Calculated properties

Calculations on GeSiCSn [P3m1, No. 156] with DFT-PBE (remark: doubtful: it includes the strain energy of another functional's geometry) yield an energy of formation of 0.46 eV/atom.
With PBE+D3(BJ), we obtain for WReSe4 [P-6m2] an energy of formation of -0.31 eV/atom.
Calculations on GeBiSbS4 [R3m] with rev-vdW-DF2 yield an energy of formation of -0.36 eV/atom.
Calculations on In2GeGa2Te5 [R3m] with DFT-PBEsol yield an energy of formation of -0.21 eV/atom.
In the lab, Cu2ZnSnS4 (I-4) shows a formation enthalpy of -468 kJ/mol (at 298 K, by reaction calorimetry from simple sulphides). With DFT-PBE, we obtain for wurtzstannite Cu2ZnSnS4 an energy of formation of -0.45 eV/atom.
Calculations on CuMgSe2 [P-6m2] with PBE+D3 (remark: doubtful: it includes the strain energy of another functional's geometry) yield an energy of formation of -0.48 eV/atom.
With DFT-r2SCAN, we obtain for Re3SnC [Pm-3m, No. 221] an energy of formation of 0.53 eV/atom.
With DFT (LDA), we obtain for ZrWS3Se [P3m1] (remark: doubtful: it includes the strain energy of another functional's geometry) an energy of formation of -1.09 eV/atom.